DFT results

At the r²SCAN+rVV10 level, KAgSnTe2 (space group Pnma) shows an energy of formation of -0.5 eV/atom. At the HSEsol level, stannite HgCu2SiTe4 (space group #121) shows a net moment of 0.0 μB/atom. According to r²SCAN, Ta3Zr13N16 (space group #221) has a calculated band gap of 0.0 eV. At the r²SCAN level, ordered Mg0.9375Zn0.0625S (space group #217) shows a density of 2.18 g/cm³, an energy above competing phases of 32 meV/atom and a cohesive energy of 3.93 eV/atom. At the r²SCAN level, AgCu2Na2KP2 (space group #12) shows an electronic permittivity by r2SCAN of 9.59. According to r²SCAN, Co3Th (space group #63) has a volume of 17 Å³/atom. According to r²SCAN, Zr4GaSi2Te4 (space group #10) (NM calculation) has an energy of formation of -0.8 eV/atom. At the PBEsol ΔSCF, scaled to measurement level, CaBa3KB3N6 (space group #166) shows an estimated energy of Ce³⁺'s lowest 4f-5d absorption of 2.47 eV. According to r²SCAN+U, MnFe2Sb2P6O24 (space group #148) has a net moment of 0.1 μB/atom. At the r²SCAN level, Pt23Ti3Mg2 (space group #99) shows an energy of formation of -0.6 eV/atom. According to r²SCAN, ZnPt2(10-1) surface (space group #10) has a surface energy of 1.5 J/m2. At the r²SCAN level, Rh4CaAs2 (space group #136) shows a volume of 16 Å³/atom. According to r²SCAN, ThY2SiON4 (space group #140) has a bulk modulus of 198 GPa. At the r²SCAN+rVV10 level, BeHg4Se5(110) surface (space group #82) shows a surface energy of 0.4 J/m2. At the r²SCAN level, GaZnMgS3Cl(100) surface (space group #7) shows a surface energy of 0.0 J/m2. According to r²SCAN, Sc6Tl2Sb3Se6(0001) surface (space group #162) has a surface energy of 0.1 J/m2. According to r²SCAN, BeMgSiB5 (space group #64) has a net moment of 0.0 μB/atom. According to r²SCAN, Gd6Y6Al16Si3O48 (space group R3) has a shear modulus of 101 GPa and a Young's modulus of 254 GPa. According to r²SCAN, WCo4GeB2 (space group I4/mcm) has a density of 9.78 g/cm³, an energy above competing phases of 251 meV/atom, a cohesive energy of 5.38 eV/atom and a states at Fermi level of 0.30 per eV per atom. At the r²SCAN+rVV10 level, Co3CsGe4 (space group #166) shows a volume of 19 Å³/atom. At the r²SCAN level, Zr4MgN5 (space group #87) shows an energy of formation of -1.8 eV/atom. At the r²SCAN+rVV10 level, TaS (space group #109) shows an energy of formation of -0.9 eV/atom. At the learned potential, on a structure that it relaxed and DFT didn't level, TiZr2Ge6(110) surface (space group #63) (slab: large) shows an adsorption energy of H by a learned potential, on a structure that it relaxed and DFT didn't of -0.34 eV, an adsorption energy of OH by a learned potential, on a structure that it relaxed and DFT didn't of -1.45 eV and an adsorption energy of H less that of OH by a learned potential, on a structure that it relaxed and DFT didn't of 1.11 eV. According to r²SCAN+U, Ti23MnO48 (space group #8) (remark: the magnetic order is undecided) has a net moment of 0.0 μB/atom.